Computed values

- LiScCu4 (F-43m): r2SCAN ρ_calc 6.127 g/cm^3, average nearest-neighbor distance 2.579 Å, lattice parameter a 6.923 Å, average of the 16 shortest interatomic distances from the Sc site 2.903 Å
- Re3Ag (Cmmm): vdW-DF-cx average volume per atom 15.4 Å3/atom
- VTa3 (P4/mmm): PBEsol density of states within about 0.2 eV of the Fermi energy 1.535 states/eV per atom, mean magnitude of the group velocity on the Fermi surface 4.381 10⁵ m/s, Drude ħω_p (rms average over x, y and z) 8.307 eV, intraband plasma frequency ωp (E ∥ ab) 8.300 eV, Drude plasma energy ħω_p along the c axis 8.321 eV, direction-averaged ρλ 4.078 10⁻¹⁶ Ω m²
- SrZnAs (C2/m): HSE06 lowest optical-branch frequency at the BZ center (negative for an imaginary mode) 90.09 cm^-1
- PdRhIn2 (Fm-3m): PET-OMat-S (machine-learned potential) elastic tensor component C11 118.8 GPa, elastic tensor component C12 125.0 GPa, elastic tensor component C44 55.52 GPa
- NbIr2Al (Fm-3m): r2SCAN (remark: without LO-TO splitting) highest-frequency Γ mode without LO–TO splitting 271 cm^-1
- FeAlGe (P4/nmm), shear strain of +2.25% between the [110] and [001] directions: MS-PBEl calculated Eg 0.00 eV
- Na6AgAuO2 (P-6m2): PBEsol elastic tensor component C11 24.10 GPa, elastic tensor component C12 10.15 GPa, elastic tensor component C13 2.11 GPa, elastic tensor component C33 56.28 GPa, elastic tensor component C44 -4.79 GPa
- defect chalcopyrite CdIn2Te4 (I-4), at p = 4 GPa: PBEsol lowest optical-branch frequency at the BZ center (negative for an imaginary mode) 40.88 cm^-1, isotropic average of the lattice thermal conductivity tensor at 300 K 2.147 W m⁻¹ K⁻¹, κ_lat ⊥ c at 300 K 2.291 W m⁻¹ K⁻¹, lattice thermal conductivity in the c direction at 300 K 1.858 W m⁻¹ K⁻¹, isotropic average of the lattice thermal conductivity tensor at 300 K in the absence of isotopic disorder 2.168 W m⁻¹ K⁻¹; vs expt.: CdIn2Te4 (I-4) at ambient pressure: thermal conductivity = 1.2 W/(m K) (300 K)
- BaSr2CaTe4 (P2/m): r2SCAN lattice parameter a 8.236 Å, b 4.756 Å, unit-cell parameter c 8.243 Å, ρ_calc 4.707 g/cm^3, average nearest-neighbor distance 3.334 Å, conventional unit cell angle β 109.4 °
- ScAg2Si2 (I4/mmm): HISS density of states within about 0.2 eV of the Fermi energy 0.183 states/eV per atom
- RhAsSe (P2_13), (111) biaxial strain, ε∥ = +1.5%, ε⊥ = 0: PET-OMAD-S (machine-learned potential) total energy per atom referenced to zero strain 7.446 meV atom⁻¹, average in-plane stress (tensile positive) 4.428 GPa